DFT results

Q: What does rev-vdW-DF2 give for Mo3WTe8 in Imm2 (remark: doubtful: two programs disagree under rev-vdW-DF2)?
A: The hole effective mass (harmonic mean over directions) is 1.524 m0.

Task: estimate the rev-vdW-DF2 result for orthorhombic ordered SnSe₀.₅Te₀.₅ in Pmn2₁, orthorhombic (remark: doubtful: the gap is so narrow that the bands may be inverted).
Answer: hole effective mass (harmonic mean over directions) 0.172 m0

Q: What does PBEsol give for rhombohedral B₅AlN₄P₂ in R3, rhombohedral (-0.5% isotropic strain within the (0001) plane)?
A: The hole effective mass (harmonic mean over directions) is 0.747 m0, the total energy per atom referenced to zero strain is 0.888 meV atom⁻¹ and the mean in-plane stress σ∥ (positive = tensile) is -3.245 GPa.

Task: estimate the r2SCAN result for Ga3Al2P4As in R3m (+1.5% biaxial strain in the (0001) plane, other dimensions held).
Answer: hole effective mass (harmonic mean over directions) 0.256 m0

Q: What does r2SCAN give for monoclinic Sc₆InGaAl₄N₁₂ in Cm, monoclinic?
A: The hole effective mass (harmonic mean over directions) is 0.980 m0.

Q: What does PBEsol give for monoclinic Ca₂SiTe₄ in P2₁/m, monoclinic?
A: The hole effective mass (harmonic mean over directions) is 0.325 m0.

Task: estimate the r2SCAN result for trigonal magnesium metaniobate in P-31m, trigonal (remark: doubtful).
Answer: hole effective mass (harmonic mean over directions) 1.403 m0

Q: What does r2SCAN give for monoclinic ordered AuAlSe₀.₅S₁.₅ in C2, monoclinic?
A: The hole effective mass (harmonic mean over directions) is 0.720 m0, the Hill shear modulus is 17.87 GPa, the Young's modulus E in the Hill approximation is 45.91 GPa, the polycrystalline Poisson's ratio ν (Hill average) is 0.284 and the polycrystalline longitudinal elastic wave velocity vl is 3.163 km/s.

Q: What does PBEsol give for gamma-trisilicon tetranitride in Fd-3m, cubic (-0.8% uniaxial strain parallel to [110]) (remark: doubtful)?
A: The hole effective mass (harmonic mean over directions) is 0.757 m0.

Q: What does TASK give for PbAu2SiS4 in I222?
A: The hole effective mass (harmonic mean over directions) is 0.825 m0.

Task: estimate the PBEsol result for orthorhombic ordered In₀.₂Ga₀.₈P₀.₄As₀.₆ in Imm2, orthorhombic (-2% uniaxial strain parallel to [010]).
Answer: hole effective mass (harmonic mean over directions) 0.296 m0, total energy per atom referenced to zero strain 3.397 meV atom⁻¹ and uniaxial stress (+ tensile, − compressive) -2.360 GPa

Task: estimate the PBEsol result for monoclinic ordered LiSn₀.₅Ge₀.₅S₂ in Cm, monoclinic (-1% isotropic strain within the (100) plane).
Answer: hole effective mass (harmonic mean over directions) 0.709 m0, total energy per atom referenced to zero strain 1.158 meV atom⁻¹ and mean in-plane stress σ∥ (positive = tensile) -0.850 GPa

Task: estimate the rev-vdW-DF2 result for triclinic PdPtSe₂O₆ in P-1, triclinic.
Answer: hole effective mass (harmonic mean over directions) 2.416 m0

Q: What does MGGAC give for triclinic InScBrI₃ in P1, triclinic?
A: The hole effective mass (harmonic mean over directions) is 1.054 m0.

Task: estimate the r2SCAN result for tetragonal caesium lead bromide in P4/mbm, tetragonal (ε_biax = +2.4% in the (001) plane, all other strains zero).
Answer: hole effective mass (harmonic mean over directions) 0.244 m0, total energy per atom referenced to zero strain 5.427 meV atom⁻¹ and mean in-plane stress σ∥ (positive = tensile) 0.883 GPa
In the lab, unstrained CsPbBr3 (Pnma) shows a hole mass of 0.24 m_e (single crystal, angle-resolved photoelectron spectroscopy).

Q: What does vdW-DF-cx give for MgLa2HfO6 in R-3 (on the lattice of MgLa2GeO6)?
A: The hole effective mass (harmonic mean over directions) is 1.049 m0.

Q: What does LDA give for CuAu-ordered InGaP2 in P-4m2 (+1.2% biaxial strain in the (001) plane)?
A: The hole effective mass (harmonic mean over directions) is 0.138 m0.

Task: estimate the LDA result for triclinic C₂₂H₁₂Se₄ in P-1, triclinic (remark: doubtful).
Answer: hole effective mass (harmonic mean over directions) 2.482 m0

Task: estimate the PBEsol result for trigonal Ba₂SrZr₂PbO₉ in P-3m1, trigonal (remark: doubtful).
Answer: hole effective mass (harmonic mean over directions) 1.209 m0

Task: estimate the PBEsol result for rhombohedral Mg₂YSbO₆ in R3, rhombohedral (sheared by +2.4% between the [0001] and [1-100] axes) (remark: doubtful).
Answer: hole effective mass (harmonic mean over directions) 3.599 m0

Task: estimate the PBEsol result for Os4Si3Ge3 in C222.
Answer: hole effective mass (harmonic mean over directions) 0.254 m0

Q: What does HLE16 give for SrTiIrGa in F-43m?
A: The hole effective mass (harmonic mean over directions) is 0.404 m0.

Q: What does r2SCAN give for LiYTi2O6 in R3 (+1% uniaxial strain along [11-20], other dimensions held) (remark: doubtful)?
A: The hole effective mass (harmonic mean over directions) is 6.656 m0.

Task: estimate the r2SCAN result for orthorhombic Ga₂SiO₅ in Pnma, orthorhombic (under an applied pressure of 6 GPa).
Answer: hole effective mass (harmonic mean over directions) 3.098 m0